At the HISS level, F₄NiSr (010) (space group #36) (14.3 Å thick film) (remark: not the ground state) shows a largest spin moment on one atom of 1.814 μB.
According to GGA-PBEsol, a slab model of the (010) surface of As₂Ga₃P (~10 Å thick ({10-10} of the parent hexagonal lattice), outermost As replaced by Sb) has an ionization energy of 3.96 eV.
At the r²SCAN level, a slab model of the (001) surface of Mn₆MoTi₅ (around 12 Å thick, {110} surface in the parent cubic setting, substitutional Hf on the outermost Ti sites) (remark: doubtful) shows a work function of 3.88 eV.
At the r²SCAN level, Ag₂Al₂Sr (100) (space group #139) (4.3 Å thick film) (remark: doubtful) shows a density of states within about 0.2 eV of the Fermi level of 0.683 states/eV per atom.
At the MACE-MPA-0 (machine-learned potential) level, InMn₃Ti₅ (space group #44) shows a volume of 15.0 Å³/atom.
According to HSE, B₄Mo₂NbV (space group #38) has a density of states within about 0.2 eV of the Fermi level of 0.353 states/eV per atom.
According to rev-vdW-DF2, an isolated sheet of γ-BrH₄N (space group #129) (1 monolayer) has a calculated band gap of 4.52 eV.
According to r²SCAN+rVV10, the (100) surface of TlSe-type InGaTe2 (space group I4/mcm) (12.4 Å film) has an electron affinity of 4.79 eV.
According to r²SCAN+SOC, zinc at the aluminum position (ZnAl) in AlMo₃Nb₃Pt (space group #146) (site fraction 1/4) (remark: doubtful: it includes the strain energy of another functional's geometry) has a substitution energy of 0.95 eV.
According to DFT-LDA, palladium at the iridium position (PdIr) in IrRhY₂ (space group #225) (site fraction 1/8) (remark: doubtful: it includes the strain energy of another functional's geometry) has a substitution energy of -0.07 eV.
At the r²SCAN+D3(BJ) level, sulfur at the selenium position (SSe) (site 5 of 5) in Hf₂Se₁₀Sn₂Zr (space group #164) (site fraction 1/30) shows a lattice constant a of 3.782 Å, a lattice constant c of 31.05 Å, a mean distance from the doped site to its 3 nearest neighbours of 2.550 Å and a change in volume per atom of -0.340 %.
At the rVV10 level, S₃Se₇Sn₃Zr₂ (space group #1) (remark: doubtful: it relaxed to a cell whose proportions differ from the given one's by over 8%) shows a density of states within about 0.4 eV of the Fermi level of 0.274 states/eV per atom.
At the SOGGA11-X level, lead at the barium position (PbBa) in BaH₂O₄Sn₂ (space group #11) (site fraction 1/4) shows a calculated widest gap near the Fermi level of 4.333 eV and a calculated gap between filled and empty levels of 4.333 eV.
According to OFR2, Ag2Al3 (space group R-3m) has a density of states within about 0.2 eV of the Fermi level of 0.336 states/eV per atom.
At the PET-MAD-S 1.6+D3(BJ) (machine-learned potential) level, a sheet of 3R-WS2 (space group R3m) (2 layers) shows a cleavage energy of 0.54 J/m2.
According to MACE-MPA-0 (machine-learned potential), MnNiSe₃ (space group #148) (remark: not the ground state) has a shear modulus (Hill average) of 25.92 GPa, a Young's modulus (Hill average) of 64.89 GPa, an elastic constant C11 of 94.64 GPa, an elastic constant C12 of 34.50 GPa, an elastic constant C13 of 25.45 GPa and an elastic constant C33 of 52.25 GPa.
At the GGA-PBEsol level, Co₅Ta (space group #65) shows a net magnetic moment of 0.78 μB/atom.
According to r²SCAN, H₄Na₂Ni (space group #139) has a lattice constant a of 3.454 Å and a lattice constant c of 11.26 Å.
At the OFR2 level, carbon at the nitrogen position (CN) (site 1 of 7) in Hf₃N₇Ti₄ (space group #107) (7.14% C doping) shows a density of states within about 0.4 eV of the Fermi level of 0.378 states/eV per atom.
According to r²SCAN, carbon at the nitrogen position (CN) (5-fold site) in Ca₃MnN₃ (space group #63) (site fraction 1/12) has a net spin moment of the cell of 1 μB and a largest spin moment on one atom of 1.663 μB.
According to HSE, silicon at the phosphorus position (SiP) in low-temperature monoclinic bismuth(III) phosphate (12.5% Si doping) (remark: doubtful: the cells may be in different spin or electronic states, so their differences needn't come from the stated change) has a calculated widest gap near the Fermi level of 5.173 eV. In experiments on undoped BiPO4 (P21/c), the band gap is 3.87 eV (powder, diffuse reflectance).
At the HSE level, sodium at the calcium position (Na_Ca) in CaO₅V₂ (space group #11) (site fraction 1/4) shows a calculated gap between filled and empty levels of 0.000 eV.
At the r²SCAN+rVV10 level, osmium at the iron position (OsFe) (13-fold site) in diiron silicide (space group #189) (site fraction 1/18) shows a density of states within about 0.4 eV of the Fermi level of 0.462 states/eV per atom, a spin polarisation near the Fermi level of -58.31 %, a net spin moment of the cell of 37.96 μB and a largest spin moment on one atom of 2.629 μB.
At the SevenNet-l3i5 (machine-learned potential) level, a neutral V vacancy in CaV2Ga4 (space group I4/mmm) (28-atom cell, from the pure elements) shows a formation energy of 0.98 eV.